When PtAuSn2 (P-3m1) is calculated with DFT (PBE), the density is 11.77 g/cm³, the mean nearest-neighbour distance is 2.784 Å, the a-axis lattice constant is 4.293 Å, the unit cell dimension c is 5.567 Å and the average Au-site bond length (8 nearest neighbors) is 2.874 Å. When zinc-blende SnGe is calculated with GFN1-xTB (tight binding), the cell volume per atom is 28.3 Å^3/atom. When rhombohedral ScGa3B3 (R3m, #160) is calculated with DFT (PBEsol) (remark: doubtful), the a-axis lattice constant is 7.789 Å. When orthorhombic CsLaZr2O6 (Amm2, #38) (-2% uniaxial strain along [010]) is calculated with DFT (r2SCAN), the cell volume per atom is 14.5 Å^3/atom. When WTe2 (Pa-3) is calculated with PET-MAD-S 1.6 (machine-learned potential) (remark: doubtful: it includes the strain energy of another functional's geometry), the relative energy vs. the 2H polytype is 442.3 meV/atom. We ran DFT (PBEsol) on Y2CoZn4Pb4 (Pmm2) (remark: doubtful: it includes the strain energy of another functional's geometry) and found that its formation energy per atom is -0.14 eV/atom. We ran HSE06@PBE on orthorhombic GeSiO4 (Ima2, #46) and found that its calculated electronic band gap is 5.83 eV. When monoclinic W2MoGeSi5 (Cm, #8) is calculated with DFT (r2SCAN) (remark: doubtful: it includes the strain energy of another functional's geometry), the formation energy per atom is -0.28 eV/atom. We ran hybrid DFT (HSE06) on LiH (Fm-3m) and found that its calculated minimum direct band gap is 3.976 eV. We ran PET-OMAD-S+D3(BJ) (machine-learned potential) on W2Mo2S7Te (P3m1) (+0.75% biaxial strain in the (0001) plane) and found that its cell volume per atom is 17.3 Å^3/atom. We ran PBE+SOC on rhombohedral Sb (R-3m, #166) (at 3 GPa) (remark: doubtful) and found that its near-Fermi-level density of states (DOS, window half-width ≈ 0.2 eV) is 0.131 states/eV per atom. When Cs2BrI (P4/mmm) is calculated with RPBE, the bulk modulus B is 7 GPa. When hexagonal Pt2Cu2InAl (P-6m2, #187) is calculated with DFT-LDA (remark: doubtful: it includes the strain energy of another functional's geometry), the formation energy per atom is -0.37 eV/atom. We ran DFT (r2SCAN) on Mo2Ru2CP3 (P3m1) (+2.25% biaxial strain in the (0001) plane) and found that its cell volume per atom is 13.6 Å^3/atom. When unstrained HfO2 (monoclinic, P21/c) is measured, the smallest direct gap is 5.61 eV (powder, 300 K, diffuse reflectance). When orthorhombic-I HfO2 (Pbca, #61) (-1.6% biaxial strain in the (001) plane) is calculated with HSE06@PBE, the calculated minimum direct band gap is 5.888 eV. When CdHgTe2 (P3m1) (+1% biaxial strain in the (0001) plane) is calculated with hybrid DFT (HSE06), the calculated minimum direct band gap is 0.320 eV. When monoclinic MgZnGe2O6 (Cm, #8) is calculated with MACE-MPA-0 (machine-learned potential), the polycrystalline shear modulus in the Voigt-Reuss-Hill approximation is 55.74 GPa, the VRH-averaged elastic modulus E is 143.5 GPa, the Poisson's ratio (Voigt–Reuss–Hill average) is 0.287, the aggregate compressional wave velocity V_P is 6.249 km s⁻¹, the transverse acoustic velocity v_T in polycrystalline form is 3.416 km s⁻¹ and the elastic-constant Debye temperature T_D is 502.4 K. When rhombohedral Ni3Se2 (R32) is calculated with revPBE, the near-Fermi-level density of states (DOS, window half-width ≈ 0.2 eV) is 0.411 states/eV per atom. In experiments on MnZn3 (Pm-3m), the volume is 14.38 Å³/atom (diffraction). We ran CHGNet 0.3.0 (machine-learned potential) on hexagonal MnZn3 (P6_3/mmc, #194) and found that its cell volume per atom is 14.2 Å^3/atom. When trigonal Ga3NPAs (P3m1, #156) is calculated with DFT-LDA (remark: doubtful: it includes the strain energy of another functional's geometry), the formation energy per atom is -0.20 eV/atom. When rhombohedral Lu2ScInN4 (R3m, #160) is calculated with DFT (PBE), the density is 9.213 g/cm³, the mean nearest-neighbour distance is 2.319 Å, the a-axis lattice constant is 3.319 Å, the unit cell dimension c is 32.06 Å and the average Lu-site bond length (6 nearest neighbors) is 2.347 Å. We ran SevenNet-0 (machine-learned potential) on rhombohedral Mg2Cd2Zn3O7 (R3m, #160) (+1.2% biaxial strain in the (0001) plane) and found that its E_strained − E_unstrained is 2.171 meV/atom and its half-trace of the in-plane stress tensor (compression negative) is 2.106 GPa. When orthorhombic SnSi3Ge4 (Amm2, #38) (+1.2% biaxial strain in the (001) plane) is calculated with DFT (PBEsol), the E_strained − E_unstrained is 2.405 meV/atom and the half-trace of the in-plane stress tensor (compression negative) is 1.438 GPa. When trigonal PtCuAl (P3m1, #156) (on the lattice of CoCuAl) is calculated with DFT (r2SCAN), the calculated electronic band gap is 0.00 eV. When monoclinic KCrW2O8 (C2/m, #12) is calculated with PBE+U, the cell volume per atom is 17.9 Å^3/atom. When rhombohedral MgY4ScOs2 (R-3m, #166) is calculated with DFT (PBEsol), the near-Fermi-level density of states (DOS, window half-width ≈ 0.2 eV) is 0.844 states/eV per atom. When cubic Mg3BIn (Pm-3m, #221) is calculated with MACE-MPA-0 (machine-learned potential), the bulk modulus B is 56 GPa. We ran DFT (PBEsol) on orthorhombic HfZr2NbSe8 (Pmm2, #25) and found that its calculated electronic band gap is 0.00 eV. We ran DFT (PBEsol) on orthorhombic Fe3CoNi8 (Pmmm, #47) (-2.25% biaxial strain in the (100) plane, other dimensions held) and found that its calculated electronic band gap is 0.00 eV. As measured, Pt (Fm-3m) has a C44 of 76.5 GPa (single crystal, 300 K). We ran DFT-LDA on fcc Pt and found that its stiffness matrix element C44 is 96.63 GPa. We ran DFT (r2SCAN) on cubic SnZrO3 (Pm-3m, #221) (at 5 GPa) (remark: without LO-TO splitting) and found that its maximum zone-center phonon frequency (no LO-TO splitting) is 600 cm-1. When rhombohedral TaMo (R-3m, #166) is calculated with DFT (PBE) (remark: doubtful: it includes the strain energy of another functional's geometry), the formation energy per atom is 0.25 eV/atom.